Calculated properties

Co5Sc2O12 (space group P-1) | GGA-PBE | E_form: -1.63 eV atom⁻¹
Ca7Ni4Sn13 (space group P4/m) | r²SCAN | average volume per atom: 24.0 Å³/atom [experiment: volume 24.01 Å³/atom (diffraction)]
Zr₂MnFe₃ (space group P6₃/mmc, No. 194) | r²SCAN | volumetric mass density: 7.34 g/cc | E_compound − E_competing phases: 23 meV per atom | atomization energy per atom: 4.94 eV atom⁻¹ | DOS at the Fermi level: 0.38 per eV per atom
spinel BeP₂N₄ | GGA-PBE | bulk elastic modulus: 265 GPa
Na₂Ni₂TiO₅ (space group Pm, No. 6) | r2SCAN+U (remark: the magnetic order is undecided) | largest site-resolved magnetic moment: 1.68 Bohr magnetons | saturation magnetic polarisation J_s: 0.00 T | energy gain of the FM state over the most stable alternative spin configuration: -13 meV per magnetic atom
Lu₄Cd₃O₉ (space group C2/m, No. 12) | r²SCAN | E_form: -2.79 eV atom⁻¹
SbCl5·H2O (space group P1) | optB86b-vdW | E_form: -0.82 eV atom⁻¹
MnCo₂PtN (space group P4/mmm, No. 123) | r²SCAN | magnetic moment: 1.47 μB/atom
MnFeO₂ (space group Fdd2, No. 43) | r2SCAN+U | magnetic moment: 0.00 μB/atom
Ti3Zn (space group Pm-3m) | r²SCAN | rigidity modulus: 54 GPa | E-modulus: 141 GPa
UAlSi (space group I4̄m2, No. 119) | r²SCAN (remark: the magnetic order is undecided) | largest site-resolved magnetic moment: 2.46 Bohr magnetons | saturation magnetic polarisation J_s: 0.00 T | abs(P(E_F)): 5 % | energy gain of the FM state over the most stable alternative spin configuration: -12 meV per magnetic atom
ordered Cs₀.₅Na₀.₅I (space group P4/nmm, No. 129) | HSE06 | E_form: -1.51 eV atom⁻¹
FeRh₃ (space group Pm3̄m, No. 221), transition: Curie | r2SCAN linear response | paramagnetic Curie temperature θ_p from linear-response theory: 522 K
LuCo₄As₂ (space group P4₂/mnm, No. 136) | r²SCAN | largest site-resolved magnetic moment: 1.58 Bohr magnetons | saturation magnetic polarisation J_s: 0.70 T | abs(P(E_F)): 30 % | energy gain of the FM state over the most stable alternative spin configuration: 18 meV per magnetic atom
Ca₂Rh₂As (space group Fdd2, No. 43) | r²SCAN | magnetic moment: 0.00 μB/atom
HoAuSn (space group F4̄3m, No. 216) | HSE06 (remark: 4f levels left out) | calculated minimum direct band gap: 1.50 eV
Fe₂RuSi₂ (space group C2/m, No. 12) | GGA-PBE | magnetic moment: 0.41 μB/atom
MgCr₂O₄ (space group P2/m, No. 10) | r2SCAN+U | magnetic moment: 0.00 μB/atom
Cs₂SrF₄ (space group I4/mmm, No. 139) | HSE06 | calculated minimum direct band gap: 7.65 eV | volumetric mass density: 4.18 g/cc
MoCl5 (space group Pnna) | r2SCAN linear response, Monte Carlo | AFM transition temperature T_N from linear-response J_ij: 67 K [experiment: MoCl5 (C2/m): Néel temperature 22 K]
ClOF (space group Cc, No. 9) | r2SCAN+rVV10 | E_compound − E_competing phases: 34 meV per atom
CsYCd₂Te₄ (space group P3m1, No. 156) | r²SCAN | E_form: -1.10 eV atom⁻¹
FeTaV₂O₈ (space group P2/m, No. 10) | r2SCANh | band gap calculated with the r2SCANh hybrid functional: 1.43 eV | difference between the direct and fundamental band gaps (r2SCANh): 0.23 eV
KCu4S3 (space group P4/mmm), no spin | r²SCAN | volumetric mass density: 4.68 g/cc | atomization energy per atom: 3.68 eV atom⁻¹ | DOS at the Fermi level: 0.42 per eV per atom [experiment: KCu4S3 (tetragonal, P4/mmm): density 4.565 g/cm³ (X-ray density)]